Au2AgSn (Amm2) by r2SCAN+D3(BJ) => formation energy from the elements -0.04 eV atom⁻¹
orthorhombic ZnSiN2 (Pna21) by PBEsol => calculated bandgap energy 3.40 eV
monoclinic AlB2N2P (Cm), +1% biaxial strain in the (001) plane by PBE+D3(BJ) => strain-induced change in total energy 1.459 meV atom⁻¹, mean in-plane stress σ_∥ (positive = tensile) 2.137 GPa
luzonite-type In3GaAs4 (P-43m) by WC => formation energy from the elements -0.23 eV atom⁻¹
In4SSe3, sheet by PBEsol (remark: doubtful) => ionization potential (IP) 6.13 eV
Ga2AlN3 (P3m1), P3m1 order with 33% unlike pairs by PET-OMAD-S+D3(BJ) (machine-learned potential) => average volume per atom 10.9 Å³ per atom
rhombohedral S4SeZn5 (R3m) by PBE+D3 => conduction-band effective mass 0.15 mₑ
antiperovskite Fe3NRh, -0.5% biaxial strain in the (001) plane by LDA (VWN) => near-Fermi-level density of states (DOS, window half-width ≈ 0.2 eV) 1.138 states/eV per atom, spin polarization near the Fermi level -18.04 %, maximum local spin moment 2.380 μ_B
Na2MnGeS4 (I-42m), -3.6% biaxial strain in the (110) plane, other dimensions held by PBEsol => average nearest-neighbor distance 2.418 Å, shortest center-to-vertex distance in the S coordination polyhedron 2.227 Å, longest S–neighbour distance in the first coordination sphere 2.390 Å
Pd2Si (I4/mmm) by PET-OMat-S (machine-learned potential) (remark: doubtful; without LO-TO splitting) => highest phonon wavenumber at q = 0 (without LO–TO splitting) 307 cm^-1
orthorhombic LaNaO6Zr2 (Imm2), -1% uniaxial strain along [010] by PET-MAD-S 1.6 (machine-learned potential) => strain-induced change in total energy 1.028 meV atom⁻¹, axial stress under uniaxial loading (tensile positive) -2.468 GPa
wurtzite cadmium telluride, -3% biaxial strain in the (0001) plane, other dimensions held by PBE (remark: doubtful) => average high-frequency dielectric constant 8.628, n_avg (long-wavelength limit, mean over directions) 2.937; vs observed: CdTe (F-43m): electronic permittivity = 7.3 (single crystal, 293 K, polished on pitch, infrared reflectivity); unstrained CdTe (F-43m): refractive index = 2.7 (at 3000 nm)
WMoSe4, sheet, +3% biaxial strain in its plane by LDA => E_vac − E_CBM 4.16 eV
orthorhombic CsCuO2 (Cmcm) by LDA (remark: doubtful) => conduction-band effective mass 4.82 mₑ
tetragonal EuPr4Tl2Zn (I4/mcm) by PBE+U => formation energy from the elements -0.23 eV atom⁻¹
orthorhombic BiPW (Pmn2_1) by PET-OMAD-S (machine-learned potential) => bulk modulus K 116 GPa
monoclinic InO6Sr2Ta (P2_1/c) by r²SCAN => formation energy from the elements -3.01 eV atom⁻¹
monoclinic GeSi3VW (Cm) by PET-MAD-S 1.6 (machine-learned potential) => min. optical phonon freq. at Γ (imag. as negative) 173.1 cm^-1
copper(I) iodide, sheet, +3% uniaxial strain in its plane, at right angles to a shortest lattice vector, other dimensions held by PBEsol => calculated bandgap energy 2.02 eV
rhombohedral Co3Li2O8Ta (R-3m), -2% uniaxial strain along [0001] by PBEsol => average volume per atom 9.4 Å³ per atom
otavite (CdCO3) (R-3c) by PBE => average volume per atom 12.1 Å³ per atom; vs observed: volume = 11.39 Å³/atom (diffraction)
MgSnO2 (P4mm) by LDA (remark: without LO-TO splitting) => highest phonon wavenumber at q = 0 (without LO–TO splitting) 608 cm^-1
orthorhombic Ni3PtSi4 (Pmc2_1) by PBEsol => near-Fermi-level density of states (DOS, window half-width ≈ 0.4 eV) 0.294 states/eV per atom
low kalsilite (AlKO4Si), -3% biaxial strain in the (11-20) plane, other dimensions held by HSE06@PBE => calculated direct band gap 6.539 eV
tetragonal HfO6Sr2Ti (I4/m) by PBE (remark: without LO-TO splitting) => highest phonon wavenumber at q = 0 (without LO–TO splitting) 796 cm^-1
orthorhombic Co2Fe2MnNi7 (Amm2), -1.2% biaxial strain in the (001) plane by PBEsol => longest Fe–neighbour distance in the first coordination sphere 2.485 Å, out-of-plane strain normal to (001) 0.722 %
hexagonal SiSn (P-6m2) by PBEsol => bulk modulus K 62 GPa
tetragonal Cr2N2NbW (P4/nmm), +1.5% biaxial strain in the (100) plane by r²SCAN => calculated bandgap energy 0.00 eV
Ta3Al3C5 (P63/mmc), at 5 GPa by PBEsol => near-Fermi-level density of states (DOS, window half-width ≈ 0.4 eV) 0.249 states/eV per atom
orthorhombic Hf4W3 (Imm2) by PET-OMat-S (machine-learned potential) => average volume per atom 19.3 Å³ per atom
SnSe2O6 (Pa-3) by HSE06@PBE => calculated bandgap energy 4.70 eV
orthorhombic AuCuSn2 (Pnnm), +3% biaxial strain in the (100) plane by PBE => lattice constant a 5.241 Å, unit-cell edge length b 7.633 Å, c 4.521 Å, density ρ 9.143 g/cc, average nearest-neighbor distance 2.730 Å, shortest center-to-vertex distance in the Au coordination polyhedron 2.621 Å